Relaxed structures from a DFT study of interstitial Cr in ZrO2 (Pca21)

They can include metastable forms and reference structures, such as a clean host or a free molecule. Learned potentials proposed many of the starting structures, and made any amorphous part.

A periodic cell (CrO64Zr32, charge +5, net moment 1 μB), relaxed in HSE06 with forces of up to 0.12 eV/Å left:
97
Lattice="10.5722 0 0 5.2861 -10.1442 0 5.2861 0 -10.1948" pbc="T T T"
Zr 18.726 -6.148 -10.183
Zr 13.483 -1.248 -10.159
Zr 10.668 -8.92 -10.142
Zr 16.576 -8.874 -10.112
Zr 7.991 -1.475 -10.092
Cr 13.839 -8.815 -9.969
O 12.575 -9.8 -9.155
O 15.014 -9.918 -9.053
O 12.038 -5.182 -8.908
O 17.34 -5.102 -8.881
O 14.686 -5.022 -8.918
O 9.407 -4.849 -8.897
O 12.371 -0.016 -8.858
O 20.275 -10.125 -8.85
O 13.935 -7.571 -8.735
O 6.263 -2.529 -8.697
O 8.742 -7.329 -8.528
O 11.399 -2.756 -8.482
O 16.755 -7.795 -8.373
O 14.086 -2.364 -8.445
O 8.76 -2.191 -8.39
O 11.356 -7.856 -8.299
Zr 10.376 -6.256 -7.628
Zr 15.783 -6.216 -7.612
Zr 7.826 -3.851 -7.603
Zr 13.04 -3.875 -7.596
Zr 10.492 -1.191 -7.613
Zr 5.116 -1.34 -7.482
Zr 18.477 -8.816 -7.423
Zr 13.016 -8.721 -7.185
O 14.374 -10.052 -6.392
O 6.469 -5.225 -6.351
O 14.438 -4.924 -6.359
O 6.441 -0.061 -6.447
O 11.718 -0.111 -6.352
O 9.069 -10.072 -6.252
O 11.747 -5.253 -6.348
O 9.087 -4.926 -6.332
O 14.769 -7.481 -6.199
O 9.613 -7.441 -5.987
O 7.028 -2.763 -6.001
O 12.407 -2.853 -5.902
O 9.775 -2.275 -5.931
O 17.582 -7.846 -5.809
O 4.444 -2.293 -5.809
O 12.26 -7.84 -5.604
Zr 15.916 -8.964 -5.127
Zr 5.415 -3.909 -5.057
Zr 10.674 -3.888 -5.077
Zr 8.057 -1.237 -5.114
Zr 10.582 -8.993 -5.002
Zr 8.064 -6.248 -5.033
Zr 13.348 -6.177 -5.041
Zr 13.282 -1.264 -5.02
O 6.653 -0.215 -3.873
O 11.905 -0.171 -3.855
O 14.588 -9.985 -3.837
O 11.95 -5.287 -3.789
O 6.693 -5.218 -3.805
O 9.357 -4.953 -3.8
O 14.605 -4.904 -3.822
O 9.276 -10.001 -3.691
O 13.987 -7.312 -3.398
O 11.31 -2.832 -3.378
O 8.653 -2.252 -3.403
O 5.978 -7.911 -3.332
O 8.648 -7.322 -3.306
O 6.011 -2.851 -3.312
O 3.367 -2.237 -3.281
O 11.233 -8.008 -3.215
Zr 7.637 -8.976 -2.669
Zr 13.066 -8.994 -2.634
Zr 7.779 -3.859 -2.562
Zr 13.011 -3.909 -2.592
Zr 10.423 -6.314 -2.53
Zr 5.096 -6.249 -2.536
Zr 5.142 -1.237 -2.534
Zr 10.387 -1.181 -2.549
O 6.51 -5.227 -1.27
O 9.162 -4.916 -1.283
O 3.861 -4.846 -1.28
O 6.52 -0.187 -1.275
O 1.101 -0.127 -1.276
O 14.381 -9.956 -1.235
O 11.745 -5.281 -1.232
O 8.915 -9.857 -1.128
O 12.646 -7.802 -0.897
O 12.423 -2.92 -0.881
O 9.82 -2.272 -0.853
O 4.644 -7.218 -0.753
O 7.196 -2.848 -0.789
O 7.265 -7.908 -0.731
O 4.49 -2.154 -0.744
O 9.803 -7.489 -0.63
Zr 8.043 -6.034 -0.045
Zr 10.735 -3.883 -0.01
Zr 5.471 -3.827 -0.005

A periodic cell (CrO64Zr32, charge +4, net moment 2 μB), relaxed in HSE06 with forces of up to 0.19 eV/Å left:
97
Lattice="10.5722 0 0 5.2861 -10.1442 0 5.2861 0 -10.1948" pbc="T T T"
Zr 18.722 -6.169 -10.183
Zr 10.745 -3.831 -10.193
Zr 13.474 -1.247 -10.172
Zr 10.693 -8.929 -10.124
Zr 16.532 -8.907 -10.129
Zr 8.028 -1.393 -10.144
Cr 13.843 -8.729 -9.998
O 12.531 -9.832 -9.138
O 14.997 -9.89 -9.034
O 20.222 -10.099 -8.85
O 12.031 -5.178 -8.902
O 17.336 -5.13 -8.894
O 14.68 -4.964 -8.92
O 9.396 -4.854 -8.899
O 12.331 -0.041 -8.871
O 13.907 -7.479 -8.663
O 6.196 -2.607 -8.626
O 8.726 -7.316 -8.499
O 11.364 -2.768 -8.458
O 16.749 -7.806 -8.389
O 14.031 -2.318 -8.416
O 8.721 -2.175 -8.41
O 11.313 -7.864 -8.301
Zr 10.381 -6.252 -7.621
Zr 15.751 -6.236 -7.637
Zr 13.028 -3.863 -7.588
Zr 7.81 -3.849 -7.623
Zr 10.458 -1.172 -7.638
Zr 18.461 -8.846 -7.466
Zr 5.101 -1.326 -7.494
Zr 13.026 -8.759 -7.259
O 14.371 -10.047 -6.379
O 6.452 -5.246 -6.362
O 14.42 -4.933 -6.365
O 6.437 -0.087 -6.437
O 11.719 -0.13 -6.362
O 9.075 -10.054 -6.267
O 11.739 -5.247 -6.342
O 9.076 -4.919 -6.339
O 14.837 -7.472 -6.152
O 7.059 -2.797 -5.965
O 9.663 -7.399 -5.943
O 12.419 -2.863 -5.871
O 9.782 -2.266 -5.924
O 17.63 -7.88 -5.811
O 4.458 -2.29 -5.815
O 12.301 -7.865 -5.645
Zr 15.936 -8.964 -5.124
Zr 13.347 -6.196 -5.052
Zr 5.418 -3.921 -5.064
Zr 10.668 -3.884 -5.078
Zr 8.059 -1.238 -5.107
Zr 10.61 -8.983 -5.024
Zr 8.064 -6.254 -5.046
Zr 13.294 -1.252 -5.037
O 6.667 -0.207 -3.867
O 11.924 -0.187 -3.853
O 14.602 -9.984 -3.832
O 11.958 -5.287 -3.793
O 6.695 -5.223 -3.811
O 9.354 -4.95 -3.806
O 14.61 -4.913 -3.824
O 9.29 -9.999 -3.729
O 13.983 -7.312 -3.383
O 11.297 -2.849 -3.351
O 8.652 -2.243 -3.38
O 5.989 -7.923 -3.334
O 8.652 -7.32 -3.303
O 6.004 -2.852 -3.308
O 3.36 -2.231 -3.283
O 11.245 -8.002 -3.224
Zr 7.676 -8.997 -2.667
Zr 13.075 -8.997 -2.628
Zr 7.768 -3.859 -2.569
Zr 13.017 -3.908 -2.58
Zr 5.107 -6.264 -2.535
Zr 10.416 -6.309 -2.54
Zr 5.125 -1.221 -2.534
Zr 10.395 -1.178 -2.543
O 6.51 -5.225 -1.267
O 3.862 -4.862 -1.28
O 9.17 -4.896 -1.291
O 6.537 -0.205 -1.28
O 1.104 -0.12 -1.282
O 14.39 -9.956 -1.238
O 8.932 -9.919 -1.171
O 11.757 -5.282 -1.244
O 12.635 -7.829 -0.878
O 12.448 -2.903 -0.856
O 7.217 -2.871 -0.768
O 9.837 -2.252 -0.825
O 4.528 -2.171 -0.751
O 7.275 -7.883 -0.746
O 4.647 -7.23 -0.747
O 9.805 -7.457 -0.631
Zr 8.055 -6.002 -0.03
Zr 10.758 -3.88 -0.018

A periodic cell (CrO64Zr32, charge -1, net moment 1 μB), relaxed in HSE06 with forces of up to 0.12 eV/Å left:
97
Lattice="10.5722 0 0 5.2861 -10.1442 0 5.2861 0 -10.1948" pbc="T T T"
Zr 16.209 -8.972 -10.169
Zr 18.704 -6.254 -10.189
Zr 16.057 -3.864 -10.184
Zr 10.709 -3.827 -10.178
Zr 10.903 -8.963 -10.1
Cr 13.785 -8.556 -10.074
Zr 8.057 -1.106 -10.139
O 14.662 -9.956 -8.921
O 19.908 -9.952 -8.909
O 17.289 -5.275 -8.918
O 11.974 -5.229 -8.894
O 9.356 -4.878 -8.91
O 14.631 -4.868 -8.912
O 12.042 -0.207 -8.891
O 6.555 -0.439 -8.784
O 13.893 -7.296 -8.487
O 16.614 -7.943 -8.366
O 8.64 -7.254 -8.364
O 11.279 -2.867 -8.359
O 8.647 -2.217 -8.357
O 13.919 -2.216 -8.372
O 11.244 -7.964 -8.3
O 5.963 -2.969 -8.314
Zr 15.684 -6.262 -7.667
Zr 12.966 -9.04 -7.644
Zr 18.379 -8.968 -7.632
Zr 10.39 -6.242 -7.627
Zr 7.747 -3.891 -7.638
Zr 13.036 -3.878 -7.62
Zr 5.066 -1.224 -7.616
Zr 10.401 -1.188 -7.633
O 14.415 -10.003 -6.37
O 6.475 -5.28 -6.362
O 9.124 -4.905 -6.363
O 14.41 -4.92 -6.368
O 11.776 -0.185 -6.377
O 9.128 -9.996 -6.349
O 11.766 -5.244 -6.349
O 6.468 -0.195 -6.307
O 15.123 -7.298 -5.907
O 7.229 -7.963 -5.824
O 12.488 -7.927 -5.803
O 9.847 -7.28 -5.84
O 7.219 -2.895 -5.805
O 12.497 -2.877 -5.823
O 4.553 -2.243 -5.79
O 9.862 -2.211 -5.823
Zr 16.01 -8.963 -5.146
Zr 10.752 -8.942 -5.072
Zr 8.095 -6.265 -5.097
Zr 13.387 -6.271 -5.075
Zr 5.452 -3.915 -5.078
Zr 10.733 -3.886 -5.075
Zr 8.086 -1.195 -5.087
Zr 13.383 -1.208 -5.081
O 9.373 -9.982 -3.823
O 14.667 -9.969 -3.838
O 6.755 -5.235 -3.802
O 12.03 -5.24 -3.805
O 9.381 -4.904 -3.821
O 14.69 -4.918 -3.798
O 6.738 -0.166 -3.806
O 11.997 -0.185 -3.845
O 6.002 -7.925 -3.388
O 11.315 -7.935 -3.276
O 8.693 -7.285 -3.334
O 13.971 -7.283 -3.293
O 11.289 -2.866 -3.28
O 6.005 -2.839 -3.282
O 3.358 -2.2 -3.268
O 8.653 -2.186 -3.276
Zr 13.103 -8.973 -2.558
Zr 7.743 -8.937 -2.643
Zr 5.159 -6.291 -2.493
Zr 10.423 -6.261 -2.539
Zr 13.048 -3.874 -2.515
Zr 7.763 -3.846 -2.546
Zr 5.125 -1.176 -2.531
Zr 10.424 -1.165 -2.538
O 14.451 -9.982 -1.299
O 9.137 -9.878 -1.278
O 11.791 -5.252 -1.262
O 6.472 -5.142 -1.272
O 3.853 -4.878 -1.259
O 9.175 -4.822 -1.297
O 1.242 -0.159 -1.301
O 6.563 -0.214 -1.286
O 7.138 -7.723 -0.998
O 12.564 -7.915 -0.787
O 4.6 -7.253 -0.706
O 9.851 -7.256 -0.738
O 1.903 -2.859 -0.734
O 7.222 -2.854 -0.71
O 4.562 -2.153 -0.735
O 9.878 -2.18 -0.716
Zr 8.082 -6.075 -0.011
Zr 8.138 -1.165 -0.007

A periodic cell (CrO64Zr32, charge -1, net moment 1 μB), relaxed in DD-RSH-CAM with forces of up to 0.17 eV/Å left:
97
Lattice="10.5722 0 0 5.2861 -10.1442 0 5.2861 0 -10.1948" pbc="T T T"
Zr 18.705 -6.256 -10.177
Zr 13.365 -6.08 -10.191
Zr 16.052 -3.86 -10.172
Zr 10.708 -3.823 -10.165
Zr 13.417 -1.168 -10.189
Zr 10.891 -8.956 -10.089
Zr 16.248 -8.96 -10.144
Cr 13.811 -8.547 -10.075
Zr 8.048 -1.119 -10.128
O 14.668 -9.962 -8.909
O 19.928 -9.965 -8.907
O 17.312 -5.26 -8.913
O 11.986 -5.209 -8.879
O 9.377 -4.894 -8.906
O 14.654 -4.886 -8.906
O 12.063 -0.204 -8.864
O 6.576 -0.423 -8.766
O 13.896 -7.321 -8.492
O 16.639 -7.917 -8.371
O 8.659 -7.274 -8.392
O 11.289 -2.842 -8.383
O 8.657 -2.235 -8.385
O 13.934 -2.238 -8.394
O 11.257 -7.951 -8.317
O 5.974 -2.953 -8.337
Zr 15.683 -6.266 -7.653
Zr 12.956 -9.038 -7.622
Zr 18.386 -8.961 -7.618
Zr 10.392 -6.246 -7.616
Zr 7.745 -3.882 -7.634
Zr 13.034 -3.874 -7.608
Zr 5.07 -1.228 -7.612
Zr 10.395 -1.189 -7.623
O 14.387 -10.021 -6.362
O 6.448 -5.261 -6.357
O 9.095 -4.927 -6.362
O 14.381 -4.938 -6.36
O 11.743 -0.16 -6.367
O 9.099 -10.022 -6.343
O 11.735 -5.223 -6.339
O 6.438 -0.167 -6.298
O 9.831 -7.303 -5.864
O 15.113 -7.317 -5.922
O 7.215 -7.947 -5.839
O 12.474 -7.908 -5.825
O 7.202 -2.872 -5.832
O 12.482 -2.854 -5.845
O 4.536 -2.264 -5.812
O 9.845 -2.234 -5.846
Zr 16.002 -8.957 -5.128
Zr 10.748 -8.931 -5.055
Zr 8.093 -6.272 -5.084
Zr 13.384 -6.277 -5.063
Zr 5.449 -3.907 -5.066
Zr 10.73 -3.88 -5.059
Zr 8.079 -1.199 -5.08
Zr 13.379 -1.217 -5.064
O 9.396 -9.999 -3.816
O 14.687 -9.989 -3.829
O 6.782 -5.213 -3.799
O 12.06 -5.221 -3.796
O 9.41 -4.928 -3.819
O 14.715 -4.935 -3.796
O 12.015 -0.175 -3.837
O 6.761 -0.148 -3.799
O 6.018 -7.903 -3.399
O 8.708 -7.313 -3.359
O 11.332 -7.916 -3.298
O 13.99 -7.306 -3.321
O 6.019 -2.817 -3.302
O 11.301 -2.845 -3.299
O 3.373 -2.222 -3.288
O 8.67 -2.211 -3.303
Zr 13.11 -8.968 -2.551
Zr 7.742 -8.937 -2.641
Zr 5.159 -6.292 -2.486
Zr 10.429 -6.268 -2.521
Zr 13.051 -3.869 -2.502
Zr 7.766 -3.844 -2.528
Zr 5.125 -1.181 -2.515
Zr 10.422 -1.171 -2.519
O 14.425 -10.002 -1.297
O 9.09 -9.896 -1.273
O 11.772 -5.227 -1.258
O 6.452 -5.134 -1.265
O 3.833 -4.893 -1.254
O 9.162 -4.83 -1.295
O 6.544 -0.203 -1.281
O 1.213 -0.146 -1.283
O 7.152 -7.727 -1.002
O 12.571 -7.884 -0.82
O 9.857 -7.266 -0.756
O 1.893 -2.838 -0.752
O 4.544 -2.172 -0.753
O 4.603 -7.269 -0.729
O 7.207 -2.835 -0.732
O 9.862 -2.198 -0.733

A periodic cell (CrO64Zr32), relaxed in DD-RSH-CAM with forces of up to 0.20 eV/Å left:
97
Lattice="10.5722 0 0 5.2861 -10.1442 0 5.2861 0 -10.1948" pbc="T T T"
Zr 10.729 -8.937 -10.171
Zr 18.668 -6.241 -10.179
Zr 10.737 -3.868 -10.161
Zr 16.013 -3.884 -10.193
Zr 8.111 -1.286 -10.173
Zr 13.424 -1.204 -10.168
Zr 16.243 -8.959 -10.124
Zr 13.333 -6.176 -10.15
Cr 13.799 -8.686 -9.952
O 12.332 -10.031 -9.077
O 14.862 -10.023 -8.911
O 20.118 -10.047 -8.879
O 11.988 -5.199 -8.852
O 17.316 -5.19 -8.898
O 9.38 -4.896 -8.9
O 14.678 -4.865 -8.879
O 12.204 -0.122 -8.867
O 6.082 -2.748 -8.48
O 11.3 -7.861 -8.4
O 16.686 -7.868 -8.392
O 8.691 -7.305 -8.445
O 13.997 -7.314 -8.417
O 11.332 -2.807 -8.425
O 8.691 -2.243 -8.411
O 13.964 -2.248 -8.386
Zr 18.401 -8.91 -7.568
Zr 10.401 -6.251 -7.626
Zr 15.698 -6.253 -7.636
Zr 7.771 -3.875 -7.622
Zr 13.041 -3.873 -7.6
Zr 10.443 -1.198 -7.602
Zr 13.03 -8.899 -7.493
Zr 5.086 -1.27 -7.543
O 6.424 -0.129 -6.395
O 9.078 -10.021 -6.317
O 14.382 -10.017 -6.33
O 6.447 -5.223 -6.345
O 11.729 -5.22 -6.33
O 9.082 -4.916 -6.344
O 14.383 -4.92 -6.34
O 11.732 -0.138 -6.35
O 9.783 -7.329 -5.893
O 15.075 -7.329 -5.913
O 7.148 -2.821 -5.892
O 12.449 -2.837 -5.863
O 9.812 -2.25 -5.863
O 7.17 -7.912 -5.846
O 12.408 -7.872 -5.773
O 4.512 -2.265 -5.843
Zr 10.689 -8.946 -5.051
Zr 15.985 -8.946 -5.095
Zr 8.081 -6.268 -5.063
Zr 13.371 -6.245 -5.052
Zr 10.711 -3.891 -5.053
Zr 8.078 -1.214 -5.067
Zr 13.34 -1.215 -5.051
Zr 5.442 -3.902 -5.048
O 9.376 -10.014 -3.796
O 14.659 -9.989 -3.8
O 6.759 -5.211 -3.794
O 12.034 -5.233 -3.792
O 9.396 -4.953 -3.8
O 14.69 -4.932 -3.794
O 6.734 -0.159 -3.835
O 11.998 -0.175 -3.826
O 6.002 -7.902 -3.375
O 11.287 -7.948 -3.283
O 8.67 -7.332 -3.346
O 13.962 -7.309 -3.328
O 6.023 -2.824 -3.317
O 11.3 -2.843 -3.321
O 3.371 -2.248 -3.313
O 8.659 -2.24 -3.327
Zr 7.718 -8.967 -2.572
Zr 13.067 -8.963 -2.557
Zr 5.134 -6.277 -2.509
Zr 10.38 -6.311 -2.484
Zr 7.773 -3.868 -2.504
Zr 13.045 -3.896 -2.536
Zr 5.122 -1.191 -2.522
Zr 10.411 -1.184 -2.532
O 6.439 -5.173 -1.263
O 3.805 -4.912 -1.256
O 9.152 -4.895 -1.276
O 6.523 -0.203 -1.273
O 1.128 -0.136 -1.298
O 9.049 -9.998 -1.243
O 14.397 -9.965 -1.239
O 11.74 -5.247 -1.244
O 7.124 -7.836 -0.921
O 12.536 -7.863 -0.836
O 4.565 -7.271 -0.76
O 12.454 -2.863 -0.809
O 4.563 -2.243 -0.783
O 9.84 -2.228 -0.78
O 9.786 -7.369 -0.733
O 7.218 -2.847 -0.744

A periodic cell (CrO64Zr32, charge -2), relaxed in HSE06 with forces of up to 0.26 eV/Å left:
97
Lattice="10.5722 0 0 5.2861 -10.1442 0 5.2861 0 -10.1948" pbc="T T T"
Zr 16.186 -8.967 -10.166
Zr 18.706 -6.263 -10.189
Zr 13.342 -6.118 -10.181
Zr 16.043 -3.876 -10.193
Zr 10.7 -3.828 -10.179
Zr 8.048 -1.091 -10.158
Zr 11.006 -8.95 -10.079
Cr 13.79 -8.549 -10.079
O 14.659 -9.959 -8.931
O 19.916 -9.95 -8.922
O 17.278 -5.278 -8.917
O 11.949 -5.239 -8.876
O 9.34 -4.866 -8.907
O 14.622 -4.851 -8.904
O 12.04 -0.211 -8.894
O 6.563 -0.422 -8.797
O 16.623 -7.948 -8.357
O 13.96 -7.29 -8.445
O 8.633 -7.241 -8.354
O 11.282 -2.865 -8.361
O 8.645 -2.213 -8.353
O 13.918 -2.207 -8.362
O 5.96 -2.96 -8.321
O 11.225 -7.952 -8.242
Zr 15.685 -6.256 -7.668
Zr 12.977 -9.004 -7.648
Zr 18.386 -8.972 -7.649
Zr 10.379 -6.226 -7.616
Zr 7.741 -3.883 -7.644
Zr 13.037 -3.883 -7.625
Zr 5.069 -1.212 -7.626
Zr 10.397 -1.184 -7.643
O 9.138 -9.991 -6.359
O 14.433 -9.995 -6.381
O 6.481 -5.271 -6.351
O 9.12 -4.898 -6.358
O 14.415 -4.911 -6.362
O 11.791 -0.191 -6.388
O 11.771 -5.24 -6.34
O 6.473 -0.191 -6.311
O 15.137 -7.287 -5.886
O 7.238 -7.966 -5.835
O 12.498 -7.923 -5.765
O 9.851 -7.267 -5.823
O 7.217 -2.885 -5.813
O 12.501 -2.875 -5.824
O 4.56 -2.239 -5.793
O 9.867 -2.209 -5.827
Zr 16.021 -8.966 -5.155
Zr 10.754 -8.936 -5.076
Zr 8.093 -6.272 -5.087
Zr 13.399 -6.266 -5.062
Zr 5.456 -3.911 -5.068
Zr 10.733 -3.887 -5.07
Zr 8.087 -1.184 -5.104
Zr 13.387 -1.202 -5.087
O 14.658 -9.967 -3.854
O 11.993 -0.194 -3.857
O 9.381 -9.99 -3.838
O 6.764 -5.234 -3.794
O 12.037 -5.238 -3.802
O 9.385 -4.912 -3.822
O 14.702 -4.927 -3.791
O 6.738 -0.172 -3.812
O 5.992 -7.931 -3.408
O 11.304 -7.945 -3.264
O 8.69 -7.299 -3.336
O 13.966 -7.275 -3.268
O 11.281 -2.874 -3.282
O 6.001 -2.841 -3.279
O 3.354 -2.209 -3.28
O 8.644 -2.2 -3.297
Zr 7.739 -8.956 -2.613
Zr 13.096 -8.976 -2.559
Zr 10.406 -1.165 -2.554
Zr 5.174 -6.311 -2.477
Zr 10.405 -6.268 -2.533
Zr 7.764 -3.853 -2.527
Zr 13.045 -3.874 -2.507
Zr 5.12 -1.171 -2.532
O 14.424 -10.008 -1.328
O 9.158 -9.889 -1.296
O 11.786 -5.264 -1.262
O 6.449 -5.121 -1.269
O 3.843 -4.883 -1.257
O 9.173 -4.838 -1.301
O 1.213 -0.197 -1.33
O 6.557 -0.216 -1.289
O 7.135 -7.694 -1.068
O 12.57 -7.92 -0.779
O 4.616 -7.251 -0.682
O 9.85 -7.261 -0.734
O 1.89 -2.87 -0.741
O 7.217 -2.847 -0.707
O 4.555 -2.161 -0.742
O 9.861 -2.197 -0.728
Zr 8.137 -1.154 -0.012

A periodic cell (CrO64Zr32, charge -2), relaxed in DD-RSH-CAM with forces of up to 0.16 eV/Å left:
97
Lattice="10.5722 0 0 5.2861 -10.1442 0 5.2861 0 -10.1948" pbc="T T T"
Zr 16.185 -8.956 -10.155
Zr 18.703 -6.272 -10.17
Zr 13.345 -6.135 -10.161
Zr 16.038 -3.868 -10.175
Zr 10.696 -3.82 -10.162
Zr 10.986 -8.95 -10.067
Cr 13.783 -8.566 -10.087
Zr 8.042 -1.091 -10.146
O 14.675 -9.97 -8.936
O 19.934 -9.97 -8.916
O 17.309 -5.256 -8.906
O 11.981 -5.218 -8.866
O 9.369 -4.887 -8.898
O 14.648 -4.88 -8.899
O 12.058 -0.187 -8.889
O 6.573 -0.416 -8.765
O 13.972 -7.296 -8.458
O 16.637 -7.917 -8.386
O 8.652 -7.264 -8.376
O 11.293 -2.841 -8.381
O 8.658 -2.233 -8.381
O 13.935 -2.231 -8.392
O 11.244 -7.928 -8.266
O 5.972 -2.943 -8.346
Zr 12.979 -8.993 -7.65
Zr 18.383 -8.963 -7.639
Zr 15.691 -6.259 -7.648
Zr 10.384 -6.23 -7.598
Zr 7.742 -3.874 -7.63
Zr 13.042 -3.871 -7.607
Zr 5.073 -1.215 -7.614
Zr 10.393 -1.185 -7.631
O 9.105 -10.011 -6.356
O 14.402 -10.019 -6.381
O 14.383 -4.931 -6.352
O 11.758 -0.166 -6.38
O 6.452 -5.248 -6.339
O 11.737 -5.212 -6.331
O 9.09 -4.919 -6.35
O 6.448 -0.163 -6.301
O 7.221 -7.939 -5.864
O 15.124 -7.31 -5.907
O 9.85 -2.23 -5.852
O 12.482 -7.892 -5.796
O 9.834 -7.291 -5.845
O 7.2 -2.858 -5.84
O 12.485 -2.85 -5.846
O 4.543 -2.262 -5.819
Zr 16.018 -8.957 -5.139
Zr 10.755 -8.93 -5.062
Zr 8.089 -6.279 -5.073
Zr 5.451 -3.901 -5.05
Zr 10.731 -3.876 -5.055
Zr 8.08 -1.186 -5.095
Zr 13.385 -1.208 -5.071
Zr 13.4 -6.274 -5.045
O 9.412 -10.016 -3.838
O 14.687 -9.988 -3.849
O 6.801 -5.211 -3.783
O 12.069 -5.217 -3.793
O 9.42 -4.935 -3.811
O 14.737 -4.948 -3.782
O 12.021 -0.174 -3.845
O 6.768 -0.149 -3.804
O 6.016 -7.903 -3.427
O 8.71 -7.324 -3.357
O 11.325 -7.919 -3.29
O 13.987 -7.306 -3.293
O 6.021 -2.821 -3.302
O 11.3 -2.85 -3.304
O 3.372 -2.234 -3.301
O 8.66 -2.224 -3.323
Zr 7.749 -8.946 -2.584
Zr 13.101 -8.974 -2.545
Zr 5.181 -6.319 -2.46
Zr 10.414 -6.275 -2.515
Zr 13.051 -3.869 -2.49
Zr 7.768 -3.843 -2.51
Zr 5.126 -1.177 -2.52
Zr 10.41 -1.175 -2.542
O 14.395 -10.036 -1.329
O 9.141 -9.918 -1.303
O 11.756 -5.241 -1.251
O 6.43 -5.11 -1.254
O 9.138 -4.867 -1.286
O 1.188 -0.182 -1.314
O 6.534 -0.197 -1.278
O 3.816 -4.905 -1.243
O 7.132 -7.674 -1.069
O 12.553 -7.898 -0.802
O 9.837 -7.294 -0.757
O 12.445 -2.848 -0.761
O 4.536 -2.187 -0.766
O 9.841 -2.222 -0.753
O 4.601 -7.27 -0.708
O 7.199 -2.827 -0.73
Zr 8.127 -1.161 -0.001

A periodic cell (CrO64Zr32, charge -2), relaxed in DD-RSH-CAM with forces of up to 0.15 eV/Å left:
97
Lattice="10.5722 0 0 5.2861 -10.1442 0 5.2861 0 -10.1948" pbc="T T T"
Zr 16.233 -8.958 -10.151
Zr 18.71 -6.265 -10.177
Zr 13.347 -6.099 -10.17
Zr 16.042 -3.868 -10.186
Zr 10.704 -3.826 -10.166
Zr 13.417 -1.165 -10.192
Zr 10.993 -8.96 -10.06
Cr 13.806 -8.554 -10.061
Zr 8.041 -1.103 -10.143
O 14.662 -9.955 -8.918
O 19.938 -9.965 -8.917
O 17.302 -5.262 -8.913
O 11.961 -5.218 -8.857
O 9.361 -4.88 -8.906
O 14.644 -4.859 -8.895
O 12.064 -0.2 -8.875
O 6.572 -0.405 -8.774
O 16.647 -7.924 -8.371
O 8.65 -7.259 -8.379
O 13.96 -7.301 -8.441
O 5.979 -2.939 -8.351
O 11.293 -2.837 -8.388
O 8.658 -2.229 -8.376
O 13.934 -2.227 -8.384
O 11.24 -7.929 -8.263
Zr 15.68 -6.261 -7.659
Zr 12.971 -9 -7.616
Zr 18.391 -8.964 -7.632
Zr 10.385 -6.229 -7.607
Zr 7.739 -3.875 -7.638
Zr 13.035 -3.876 -7.614
Zr 5.074 -1.217 -7.621
Zr 10.387 -1.184 -7.634
O 9.108 -10.016 -6.354
O 14.41 -10.015 -6.363
O 9.086 -4.92 -6.359
O 14.381 -4.929 -6.352
O 11.758 -0.166 -6.383
O 6.45 -5.253 -6.346
O 11.736 -5.217 -6.328
O 6.445 -0.166 -6.296
O 15.122 -7.312 -5.907
O 9.849 -2.232 -5.85
O 7.223 -7.949 -5.849
O 12.478 -7.902 -5.779
O 9.832 -7.29 -5.846
O 7.199 -2.864 -5.838
O 12.485 -2.855 -5.848
O 4.541 -2.261 -5.819
Zr 16.012 -8.963 -5.143
Zr 10.748 -8.925 -5.056
Zr 8.089 -6.276 -5.08
Zr 5.448 -3.904 -5.057
Zr 10.727 -3.88 -5.056
Zr 8.08 -1.192 -5.09
Zr 13.381 -1.216 -5.079
Zr 13.395 -6.27 -5.05
O 12.013 -0.179 -3.86
O 9.393 -10.009 -3.83
O 14.681 -9.985 -3.841
O 6.794 -5.211 -3.79
O 12.065 -5.221 -3.792
O 9.412 -4.939 -3.823
O 14.73 -4.946 -3.788
O 6.759 -0.156 -3.802
O 6.015 -7.908 -3.418
O 8.699 -7.327 -3.359
O 11.317 -7.929 -3.28
O 13.984 -7.301 -3.298
O 11.294 -2.852 -3.306
O 6.016 -2.818 -3.303
O 3.368 -2.23 -3.302
O 8.66 -2.224 -3.321
Zr 7.735 -8.958 -2.642
Zr 13.103 -8.975 -2.552
Zr 5.167 -6.313 -2.466
Zr 10.411 -6.274 -2.509
Zr 13.046 -3.869 -2.495
Zr 7.767 -3.846 -2.515
Zr 5.118 -1.176 -2.515
Zr 10.413 -1.171 -2.533
O 14.391 -10.036 -1.326
O 9.125 -9.873 -1.29
O 11.771 -5.244 -1.256
O 6.438 -5.126 -1.262
O 3.826 -4.898 -1.251
O 9.168 -4.841 -1.303
O 1.193 -0.177 -1.329
O 6.536 -0.207 -1.28
O 7.152 -7.75 -1.04
O 12.576 -7.895 -0.81
O 12.445 -2.854 -0.767
O 4.542 -2.178 -0.762
O 4.616 -7.267 -0.711
O 9.86 -7.262 -0.745
O 7.203 -2.831 -0.734
O 9.847 -2.211 -0.744
